According to PET-OMAD-S (machine-learned potential), TaPt (space group Pmma, no. 51) has an incompressibility of 253 GPa. At the rigid-ion Morse (force field) level, ZrGe$_2$O$_6$ (space group P$\bar{3}$1m, no. 162) ([11$\bar{2}$0]–[0001] shear strain: +2.25%) shows a ΔE vs. the undeformed cell of 2.934 meV/atom and a shear stress of 4.015 GPa. According to HSE06 hybrid DFT, Pb4Br4I3Cl (space group Cm) (remark: doubtful) has a hole effective mass (harmonic mean over directions) of 1.590 m_e. At the BEEF-vdW level, BaIn$_2$Te$_2$Se$_2$ (space group C2, no. 5) shows a formation energy of -0.9 eV per atom. At the optB88-vdW level, CsRbZn$_2$Bi$_2$ (space group P4mm, no. 99) shows an electronic DOS in a window of about ±0.2 eV centered on the Fermi energy of 0.148 states/eV per atom. At the SevenNet-l3i5+D3(BJ) (machine-learned potential) level, Al$_3$B$_3$As$_4$Sb$_2$ (space group P3m1, no. 156) (under biaxial strain of -0.75% in the (0001) plane) shows a lowest optical phonon frequency at Γ (imaginary shown as negative) of 33.19 1/cm. At the DFT-LDA level, Sc$_3$Pd$_2$Ga$_3$Si (space group P$\bar{6}$2m, no. 189) (remark: doubtful) shows an electronic DOS in a window of about ±0.2 eV centered on the Fermi energy of 0.384 states/eV per atom. Experiment gives MnSi (P213) a saturation moment per atom of 0.2 μB (cubic B20, single crystal, SQUID magnetometry). At the DFT-LDA level, B20 MnSi shows a total magnetic moment per atom of 0.5 μB per atom. According to r2SCAN meta-GGA, SnC (space group P4$_2$/mnm, no. 136) (uniaxial [001] strain of -0.5%) has a lowest optical phonon frequency at Γ (imaginary shown as negative) of 49.83 1/cm. At the HSE06 hybrid DFT level, Ga2AlBP4 (space group P3m1) (+3% biaxial strain in the (10-10) plane) shows a c-axis length of 12.72 angstrom, a ρ of 3.288 g cm⁻³, an average nearest-neighbor distance ⟨d$_{NN}$⟩ of 2.230 angstrom, a shortest B–neighbor distance in the first coordination shell of 2.023 angstrom, a longest B bond length in the first coordination shell of 2.278 angstrom and a strain perpendicular to the (10$\bar{1}$0) plane of -1.521 %. According to r2SCAN meta-GGA, Na$_2$LiAg$_3$C$_6$ (space group R32, no. 155) (+2.25% [11$\bar{2}$0] uniaxial strain, lateral dimensions fixed) has a ΔE vs. the undeformed cell of 0.798 meV/atom and a uniaxial stress (+ tensile, − compressive) of 0.573 GPa. When AgAlSe2 (I-42d) is measured, the band gap is 2.55 eV. According to HSEsol, AgAlSe2 (space group Pmn21) has a calculated VBM–CBM gap of 0.7 eV. According to PET-MAD-S 1.6 (machine-learned potential), Ti$_2$WB$_2$ (space group P4/mbm, no. 127) has an incompressibility of 207 GPa. According to optB88-vdW, Cu$_2$OSe (space group I$\bar{4}$2d, no. 122) has an electronic DOS in a window of about ±0.2 eV centered on the Fermi energy of 0.896 states/eV per atom. At the GGA-PBEsol level, BaMgO$_2$ (space group Pnma, no. 62) (remark: without LO-TO splitting) shows a top zone-centre optical mode of 678 1/cm. According to r2SCAN meta-GGA, LaZn$_2$Al$_2$ (space group P4/mmm, no. 123) has a ρ of 5.433 g cm⁻³, an average nearest-neighbor distance ⟨d$_{NN}$⟩ of 2.681 angstrom, a length of lattice vector a of 4.197 angstrom, a c-axis length of 5.615 angstrom and a mean distance d$_{avg}$ of the 16 nearest atoms from the La site of 3.360 angstrom.